A freestanding sheet of zirconium triselenide (ZrSe3) (P21/m) (thickness 1 layer) was studied in rev-vdW-DF2, where its E_f equals -1.04 eV/atom.

Within MACE-MPA-0 (machine-learned potential), CoCu3 (Cmcm) is found to have an E_f of 0.11 eV/atom.

Within GGA-PBE, Ba3B6SnGeO16 (P1) (remark: doubtful: it includes the strain energy of another functional's geometry) is found to have an E_f of -2.42 eV/atom.

Within GGA-PBEsol, Ru4IrCu3Al6 (Amm2) is found to have an E_f of -0.45 eV/atom.

A freestanding sheet of BiSbSeTe2 (R3m) (thickness 1 layer) was studied in PET-OMat-S+D3(BJ) (machine-learned potential), where its E_f equals -0.17 eV/atom.

Within GGA-PBEsol, Ta3VO10 (Pm) is found to have an E_f of -2.72 eV/atom.

Pd4Se4Te3S (P1) was studied in PET-OMAD-S (machine-learned potential), where its E_f equals -0.28 eV/atom.

ScInAl2O6 (R3) was studied in SevenNet-l3i5+D3(BJ) (machine-learned potential), where its E_f equals -2.82 eV/atom.

Sn2SSe (R-3m) was studied in GGA-PBEsol, where its E_f equals -0.45 eV/atom.

Hf3Ti2SiC6 (P31m) was studied in PET-OMAD-S (machine-learned potential), where its E_f equals -0.37 eV/atom.

Within PBE+D3, a freestanding sheet of CdI2-type tin(IV) selenide (thickness 1 layer) is found to have an E_f of -0.25 eV/atom.

In experiments on Na3Sb (P63/mmc), the formation enthalpy is -197.5 kJ/mol (298 K). Within DFT-LDA, hexagonal sodium antimonide (remark: doubtful: it includes the strain energy of another functional's geometry) is found to have an E_f of -0.45 eV/atom.